First-principles data

With DFT (PBE), we obtain for Ti2NbCN2 (space group P3m1, #156) a density ρ of 6.208 g/cm³, a mean nearest-neighbour distance of 2.144 Å, a cell parameter a of 3.064 Å, a lattice parameter c of 7.521 Å and a ⟨dNN⟩ (Nb site, 6-fold coordination) of 2.212 Å.

With SevenNet-l3i5 (machine-learned potential), we obtain for Hf3Zr3O2 (space group C2, #5) ((001) plane strained biaxially by +1%) an energy difference ΔE with respect to the unstrained lattice of 1.946 meV atom⁻¹ and a mean in-plane stress σ∥ (positive = tensile) of 1.718 GPa.

Calculations on VHf2NbC4 (space group Pmmm, #47) ((001) plane strained biaxially by -3%) with DFT (PBEsol) yield a DOS near EF (about ±0.2 eV) of 0.353 states/eV per atom, an energy difference ΔE with respect to the unstrained lattice of 41.28 meV atom⁻¹ and a mean in-plane stress σ∥ (positive = tensile) of -20.19 GPa.

Calculations on TaW2MoS8 (space group Pmm2, #25) (ε_[100] = +2.4%, uniaxial) with PBE+D3(BJ) yield a volume per atom of 17.9 Å³ per atom.

With PBE+D3(BJ), we obtain for CuSO4 (space group F-43m) a DOS near EF (about ±0.2 eV) of 0.954 states/eV per atom, a degree of spin polarisation around EF of -98.63 % and a maximum local spin moment of 0.609 μB. Experimentally, CuSO4 (Pnma) has an ordered moment of 0.83 μB (for Cu, 4.2 K).

Calculations on Ta2NbC3 (space group I4/mmm, #139) with DFT-LDA (remark: doubtful: it includes the strain energy of another functional's geometry) yield an enthalpy of formation of -0.67 eV/atom.

Calculations on ScBN2 (space group R3m, #160) with GW (G0W0 from PBE) yield a calculated minimum direct band gap of 3.662 eV.

Calculations on WSi3O8 (space group Pmm2, #25) with DFT (PBEsol) (remark: doubtful: it includes the strain energy of another functional's geometry) yield an enthalpy of formation of -2.43 eV/atom.

With HSE03, we obtain for BN (space group Fmm2, #42) a calculated E_gap of 4.42 eV. Experiment gives BN (hexagonal, P63/mmc) a band gap of 6.4 eV (approximate).

Calculations on NaFeF3 (space group Cmcm) (+0.5% biaxial strain in the (010) plane) with DFT (PBE) yield a volume per atom of 12.3 Å³ per atom. Measurements on unstrained NaFeF3 (Cmcm) find a volume of 11.95 Å³/atom (300 K, diffraction).

With GFN1-xTB (tight binding), we obtain for SiGe (space group P3m1, #156) an elastic modulus C33 of 141.8 GPa and an elastic modulus C44 of 30.99 GPa.

With DFT (PBE), we obtain for Cr2ZrTiN4 (space group Pmm2, #25) a DOS near EF (about ±0.2 eV) of 0.261 states/eV per atom, a degree of spin polarisation around EF of -49.86 % and a maximum local spin moment of 2.357 μB.

With DFT (PBEsol), we obtain for TaNbSi2 (space group R-3m, #166) a DOS near EF (about ±0.2 eV) of 0.637 states/eV per atom and an average electron speed at the Fermi level of 4.915 10⁵ m/s.

With PET-OMat-S+D3(BJ) (machine-learned potential), we obtain for GaBNP (space group P-6m2, #187) ((0001) plane strained biaxially by +0.5%) (remark: without LO-TO splitting) a highest optical phonon frequency at Γ of 953 cm-1.

With GW (G0W0 from PBE), we obtain for SnGeS2 (space group Pmn2_1, #31) a calculated minimum direct band gap of 1.482 eV.

With r2SCAN meta-GGA, we obtain for HfV3Si8 (space group Amm2, #38) a calculated E_gap of 0.00 eV.